[r2SCAN+rVV10] ZrAgKF6 (space group P312): V/N = 18 Å3/atom
[GGA-PBEsol] InGa3P2Bi2 (space group Amm2): V/N = 27 Å3/atom
[optB86b-vdW] Ru2Ti2C3 (space group C2/m): D(E) averaged from about 0.2 eV below to about 0.2 eV above EF = 0.633 states/eV per atom
[vdW-DF2] ordered AlAs0.25Sb0.75 (space group I-42m): calculated minimum direct band gap = 0.670 eV
[r2SCAN-L] ordered AgCl0.75Br0.25 (space group I-42m): electron effective mass = 0.30 m₀
[GGA-PBEsol] Ba3P2O2Se6 (space group P-3m1), -1.5% biaxial strain in the (0001) plane: total energy per atom referenced to zero strain = 2.124 meV/atom, mean in-plane normal stress in the tension-positive convention = -0.884 GPa
[r2SCAN+rVV10] SnPdSe3 (space group C2/m): direction-averaged hole mass mh (harmonic mean) = 1.043 m₀
[r²SCAN] chalcopyrite CdGeP2 (space group I-42d): V/N = 22 Å3/atom [expt.: volume = 22.15 Å³/atom (diffraction)]